With r2SCAN+rVV10, we obtain for a Si-on-As substitution in AlCa2GeAs [P-1] (1 in 6) a substitution energy E_sub of 2.67 eV.

Calculations on the (001) surface plane of calcium hexafluorotitanate (CaTiF6) [Fm-3m] (12.3 Å film) with HSE12s (remark: doubtful: it includes the strain energy of another functional's geometry) yield a γ_surf of 0.32 J/m².

With r2SCAN, we obtain for Mn4ScP2 [P4_2/mnm] a lattice parameter along the a axis of 6.768 Å, a unit-cell edge length c of 3.661 Å, a density ρ of 6.469 g/cc, an avg. NN distance r_NN of 2.295 Å and a shortest interatomic distance d_min of 2.220 Å.

With vdW-DF3-opt2, we obtain for Au substituting for Cu in RbCu4Se3 [P4/mmm] (1 in 16) (remark: doubtful: it includes the strain energy of another functional's geometry) a substitution energy E_sub of 0.55 eV.

Calculations on MgCuVO4 [Cmcm] with HSE06 yield a calculated largest eigenvalue gap in the neighborhood of the Fermi level of 2.641 eV and a calculated ε(lowest unoccupied) − ε(highest occupied) of 2.641 eV.

With vdW-DF2, we obtain for a neutral Sn-site vacancy in SnCd3Te4 [I-42m] (32-atom cell, from the pure elements) (remark: doubtful) a formation energy E_f of 0.78 eV.

Calculations on Ti substituting for W in 2H-WTe2 [P63/mmc] (12.5% Ti) with HSE06 (remark: doubtful: a hybrid seldom loses a moment, so this one has probably kept a false state from its start) yield a calculated largest eigenvalue gap in the neighborhood of the Fermi level of 0.440 eV, a calculated ε(lowest unoccupied) − ε(highest occupied) of 0.440 eV, a total spin magnetic moment of the cell of 0.000 μ_B and a maximum site-projected spin moment of 0.000 μ_B. Experimentally, WTe2 (1T' monolayer, Pmn21) has a band gap of 0.06 eV (monolayer, film, doped, ARPES).

With HISS, we obtain for the Co2Ir(11-20) surface [P-6m2] (3.9 Å film) (remark: not the ground state; doubtful: it includes the strain energy of another functional's geometry) a γ_surf of 2.00 J/m².

With HSE12, we obtain for the Ni4Co4Mn(100) surface [I4/mmm] (3.7 Å film) a calculated bandgap energy of 0.00 eV.

Calculations on a Hg-on-Al substitution in Heusler AlCo2Ta (1 in 8) with HSE03 yield a density of states N(E) averaged over approximately E_F ± 0.4 eV of 0.306 states/eV per atom, a spin polarisation in the vicinity of the Fermi level of 16.10 %, a total spin magnetic moment of the cell of 15.51 μ_B and a maximum site-projected spin moment of 1.338 μ_B.

Calculations on In5AgY [P4/mmm] with r2SCAN yield a lattice parameter along the a axis of 4.813 Å and a unit-cell edge length c of 7.423 Å.

Calculations on a neutral Pt-site vacancy (next to 3 Se and 3 Te) in Pt2Se3Te [P1] (36-atom cell, from the pure elements) with rVV10 yield a formation energy E_f of 2.03 eV.

Calculations on Zr3Pd3GeSi2 [Imm2] with SevenNet-l3i5 (machine-learned potential) yield a bulk modulus of 131 GPa.

Calculations on a freestanding sheet of GeBiGaTe4 [R3m] (2 layers) with rev-vdW-DF2 (remark: doubtful) yield a vacuum work function of 4.87 eV.

With r2SCAN, we obtain for a neutral Se-site vacancy (next to 3 Cd and 1 Pb) in Cd3PbSe3Te [Pmm2] (32-atom cell) a calculated largest eigenvalue gap in the neighborhood of the Fermi level of 1.266 eV and a calculated ε(lowest unoccupied) − ε(highest occupied) of 1.266 eV.

With rVV10, we obtain for a Pt-on-Ag substitution (11-fold site) in Ag7Au2 [P-62m] (1 in 21) a density of states N(E) averaged over approximately E_F ± 0.4 eV of 0.292 states/eV per atom.

Calculations on Ni5PdFe4 [Pmmm] with HSE06 yield a density of states N(E) averaged over approximately E_F ± 0.2 eV of 0.298 states/eV per atom, a spin polarisation in the vicinity of the Fermi level of -32.92 % and a maximum site-projected spin moment of 3.359 μ_B.

Calculations on Si3Ge2Sn [Pmm2] with r2SCAN yield a calculated largest eigenvalue gap in the neighborhood of the Fermi level of 0.263 eV and a calculated ε(lowest unoccupied) − ε(highest occupied) of 0.263 eV.

Calculations on a neutral Mg-on-Zn antisite defect in ZnMg5 [R32] (48-atom cell, Zn-rich) with PET-MAD-S 1.6 (machine-learned potential) yield a formation energy E_f of 0.02 eV.

Calculations on Au6Sn2Bi3Sb [Amm2] with HSE06 yield a ΔE_f of 0.00 eV/atom.

Calculations on Ga2Rh3Mn [P-3m1] with HSE06 yield a calculated bandgap energy of 0.00 eV.

With PET-OMat-S (machine-learned potential), we obtain for a Cu substitutional in 2H-germanium (1 in 48) a substitution energy E_sub of 1.40 eV.

Calculations on the GaNi2Sc(110) surface [Fm-3m] (8.4 Å film) with HSE12s (remark: doubtful: it includes the strain energy of another functional's geometry) yield a γ_surf of 1.44 J/m².

With HSEsol, we obtain for the LuLiTe2(11-20) surface [P-3m1] (4.2 Å film) a calculated minimum vertical band gap of 2.510 eV.

With r2SCAN+D3(BJ), we obtain for h-ditungsten trinitride a ΔE_f of -0.21 eV/atom.

Calculations on As substituting for Si (site 9 of 10) in SnGeSi10 [P3m1] (1 in 40) with PBEsol yield a substitution energy E_sub of 0.45 eV.

With PBEsol, we obtain for the (001) surface of Fe5Co6Al [Immm] (17.9 Å film) a vacuum work function of 5.08 eV.

With r2SCAN, we obtain for a neutral Al vacancy (next to 5 Al and 7 Ti) in Ti4NbAl5 [Cm] (30-atom cell, from the pure elements) a formation energy E_f of 2.75 eV.

With r2SCAN, we obtain for RbHS [Cmcm] an average volume per atom of 26.0 A^3/atom.

Calculations on the Zn2Pt2La(100) surface [I4/mmm] (8.0 Å film) with r2SCAN+SOC (remark: doubtful) yield a density of states N(E) averaged over approximately E_F ± 0.2 eV of 0.445 states/eV per atom.

Calculations on the (110) surface of CuPtSb [F-43m] (8.6 Å film) with r2SCAN yield a vacuum work function of 4.93 eV.

With MS0, we obtain for the SrBa(10-10) surface [P-3m1] (3.7 Å film) (remark: doubtful: it includes the strain energy of another functional's geometry) a γ_surf of 0.36 J/m².